## TiZrHf2S8 (P-42m, no. 111), at 7.5 GPa
DFT (PBE) results
atomic volume: 18.8 Å^3/atom

## PbGe2C (P3m1)
optB88-vdW results
density of states within about 0.2 eV of the Fermi energy: 0.452 states/eV per atom
average Fermi velocity: 5.584 10⁵ m/s

## WNbS4 (Cm, no. 8), +2.4% uniaxial strain along [001]
PBE+D3(BJ) results
a: 11.90 Å
b lattice parameter: 3.215 Å
c lattice constant: 5.746 Å
D_calc: 6.205 g/cm³
mean nearest-neighbour (NN) spacing: 2.424 Å
d_min(W–first shell): 2.415 Å

## Ir3WO8 (P2/m, no. 10)
revTPSS results
remark: doubtful: it includes the strain energy of another functional's geometry
heat of formation: -0.95 eV atom⁻¹

## SnHf2SiO8 (Pmmm, no. 47)
DFT (PBEsol) results
electron effective mass: 0.43 m_0

## MoSSe (P63mc, no. 186)
MACE-MPA-0+D3(BJ) (machine-learned potential) results
energy relative to the P-6m2 ordering: -1.180 meV/atom

## Ni3PtSi4 (Pm, no. 6), +1% biaxial strain in the (001) plane, other dimensions held
SCAN results
density of states within about 0.2 eV of the Fermi energy: 0.271 states/eV per atom

## SnSr2S4 (Ama2, no. 40), -2.4% biaxial strain in the (010) plane
HSE06@PBE results
computed smallest direct gap: 3.594 eV

## Ge3Si7 (Imm2, no. 44)
DFT (PBEsol) results
computed bandgap: 0.33 eV
lab value: Si0.70Ge0.30 (alloy, amorphous): optical gap = 1.5 eV (film, hydrogenated amorphous alloy)

## Os (P63/mmc), +2% biaxial strain in the (11-20) plane
SevenNet-l3i5 (machine-learned potential) results
elastic strain energy: 18.93 meV/atom
⟨σ_∥⟩ (tension positive): 10.52 GPa

## SiGe7 (P-43m, no. 215), -0.5% biaxial strain in the (001) plane
Tersoff (force field) results
atomic volume: 22.1 Å^3/atom

## MoRuCN (P63mc, no. 186)
DFT (PBEsol) results
computed bandgap: 0.00 eV

## WNbSi2 (Pmmm, no. 47), at 3 GPa
DFT (r2SCAN) results
computed bandgap: 0.00 eV

## orthorhombic Ni2Ge
DFT (PBE) results
a: 5.153 Å
b lattice parameter: 3.833 Å
c lattice constant: 7.278 Å
D_calc: 8.780 g/cm³
mean nearest-neighbour (NN) spacing: 2.391 Å
d_min(Ge–first shell): 2.374 Å

## CsCl-type TlBr
PET-MAD-S 1.6 (machine-learned potential) results
longitudinal wave speed c_L in a polycrystal: 2.063 km s⁻¹
polycrystalline transverse sound velocity: 1.046 km s⁻¹
Θ_D (elastic): 109.7 K
lab value: longitudinal speed of sound = 2.139 km/s (CsCl type, single crystal, 300 K, Hill average of single-crystal constants, ultrasonic pulse), transverse speed of sound = 1.096 km/s (CsCl type, single crystal, 298 K, Hill average of single-crystal constants, ultrasonic pulse), Debye temperature = 114 K (from elastic constants)

## InTe (P63/mmc, no. 194), at 2 GPa
PBE+D4 results
atomic volume: 33.5 Å^3/atom
lab value: InTe (Fm-3m) at ambient pressure: volume = 29.22 Å³/atom (diffraction)

## LiNaS2 (P63/mmc, no. 194), +3% biaxial strain in the (0001) plane
RPBE results
elastic strain energy: 6.983 meV/atom
⟨σ_∥⟩ (tension positive): 1.811 GPa

## Nb3WO8 (P2/m), +2% biaxial strain in the (001) plane
DFT (PBE) results
computed bandgap: 0.00 eV

## wurtzite InN
DFT (PBE) results
remark: doubtful
elastic stiffness constant C44: 45.33 GPa
VRH Poisson's ratio: 0.315
theoretical Vickers hardness (H_v, empirical model): 7.763 GPa
longitudinal wave speed c_L in a polycrystal: 5.353 km s⁻¹
polycrystalline transverse sound velocity: 2.782 km s⁻¹
Θ_D (elastic): 367.1 K
lab value: Knoop hardness = 1140 kgf/mm², or 11.18 GPa (wurtzite), Debye temperature = 674 K (300 K); InN (P63mc): C44 = 55 GPa (film, grazing-incidence inelastic x-ray scattering)

## In2AlN3 (P-3m1, no. 164)
PET-OMat-S+D3(BJ) (machine-learned potential) results
atomic volume: 11.2 Å^3/atom

## CaB6 (Pm-3m, no. 221), -2.25% uniaxial strain along [001]
r2SCAN+D3(BJ) results
atomic volume: 9.8 Å^3/atom
lab value: unstrained CaB6 (Pm-3m): volume = 10.17 Å³/atom (diffraction)

## CrGeTe2 (Pnnm, no. 58), +0.8% biaxial strain in the (001) plane
DFT (PBE) results
atomic volume: 25.7 Å^3/atom

## AgHF2 (R-3m, no. 166)
GW (G0W0@PBE) results
computed bandgap: 4.59 eV

## TiSnPb2O6 (I4/m, no. 87)
DFT (PBE) results
remark: doubtful
direction-averaged hole mass m_h (harmonic mean): 1.046 m_0

## Sn4LiNaAs4 (P2/m, no. 10), +0.8% biaxial strain in the (001) plane
DFT (PBE) results
density of states within about 0.2 eV of the Fermi energy: 0.337 states/eV per atom
elastic strain energy: 0.731 meV/atom
⟨σ_∥⟩ (tension positive): 0.600 GPa

## TiHfSrBaO6 (F-43m, no. 216)
SevenNet-l3i5 (machine-learned potential) results
B_0: 162 GPa

## GaInSeTe (R3m, no. 160), -1.2% biaxial strain in the (0001) plane
PET-OMat-S+D3(BJ) (machine-learned potential) results
elastic strain energy: 2.135 meV/atom
⟨σ_∥⟩ (tension positive): -1.003 GPa

## MoOS (Cmmm, no. 65), on the lattice of TiOS
DFT (PBE) results
mean nearest-neighbour (NN) spacing: 2.132 Å
d_avg (Mo site to first-shell neighbours): 2.011 Å

## Ti5C2N3 (R-3m, no. 166)
MACE-MPA-0 (machine-learned potential) results
Voigt–Reuss–Hill shear modulus: 197.0 GPa
isotropic Young's modulus in the Voigt–Reuss–Hill (VRH) scheme: 478.3 GPa
elastic stiffness constant C11: 541.5 GPa
elastic stiffness constant C12: 148.9 GPa
elastic stiffness constant C13: 155.1 GPa
elastic stiffness constant C33: 507.5 GPa
lab value: Ti5C2N3 (alloy, Fm-3m): Young's modulus = 459 GPa (298 K, sound velocity); TiC0.40N0.60 (rocksalt (B1), Fm-3m): shear modulus = 200 GPa (ceramic, 300 K, surface Brillouin scattering)

## Ni7Pt2Fe2Mn (Pmmm, no. 47)
DFT (PBE) results
D_calc: 11.04 g/cm³
mean nearest-neighbour (NN) spacing: 2.541 Å
a: 3.647 Å
b lattice parameter: 3.663 Å
c lattice constant: 10.89 Å
average distance from the Pt site to its 12 nearest neighbors: 2.604 Å

## MoWO6 (P21/m, no. 11)
DFT (r2SCAN) results
remark: doubtful: it includes the strain energy of another functional's geometry
heat of formation: -2.17 eV atom⁻¹

## MoWS4, sheet
DFT (PBE) results
CBM depth below vacuum: 4.16 eV